DFT results

IRhSe [P21/m]
functional: DFT (LDA)
remark: doubtful: it relaxed to a cell whose proportions differ from the given one's by over 8%
electron effective mass: 0.28 m_e

Ru2Ta3W [P4/mmm]
functional: DFT-PBEsol
density of states within about 0.2 eV of the Fermi level: 0.700 states/eV per atom
shear modulus (Hill average): 94.15 GPa
Young's modulus (Hill average): 253.0 GPa
elastic constant C11: 377.6 GPa
elastic constant C12: 246.5 GPa
elastic constant C13: 185.7 GPa

Cs2O8Se2Sr [R-3m]
functional: DFT-PBEsol
calculated band gap: 3.82 eV

Hf2N7TiZr4 [Cm], V_{N}^× (site 4 of 7), supercell size: 42 atoms
functional: DFT-r2SCAN
density of states within about 0.4 eV of the Fermi level: 0.342 states/eV per atom

CdGaRh8Sc4Zn2 [I4/mmm]
functional: DFT-PBEsol
density of states within about 0.4 eV of the Fermi level: 0.428 states/eV per atom

AlCo2Ir [P4/mmm], (110) facet, 7.4-Å-thick slab
functional: DFT-r2SCAN
remark: doubtful
density of states within about 0.2 eV of the Fermi level: 0.783 states/eV per atom

PtPb3Bi [P42/mnm]
functional: DFT-r2SCAN
lattice constant a: 11.56 Å
lattice constant c: 4.153 Å

HfTi3Mn2 [P4/mmm]
functional: DFT-r2SCAN
formation energy: -0.03 eV/atom

TiWRu3Co3 [P4mm], Hf substituting for Ti, 1 in 4
functional: r²SCAN+rVV10+SOC
density of states within about 0.4 eV of the Fermi level: 1.051 states/eV per atom

ordered In2Te0.5S0.5 [C2/m]
functional: PET-OMAD-S (machine-learned potential)
formation energy: -0.23 eV/atom

B-vanadium pentoxide [C2/c]
functional: AM05
calculated widest gap near the Fermi level: 1.463 eV
calculated gap between filled and empty levels: 1.463 eV
experiment: V2O5 (layered bulk V2O5, Pmmn): optical gap 2.35 eV (optical measurement from earlier literature)

antimony oxysulfide [Cmc21], (100) facet, 5.8-Å-thick slab
functional: DFT-PBEsol
remark: doubtful: the cells may differ in a second way, such as a distortion that only some of them made, so their differences needn't come from the stated change
electron affinity: 4.41 eV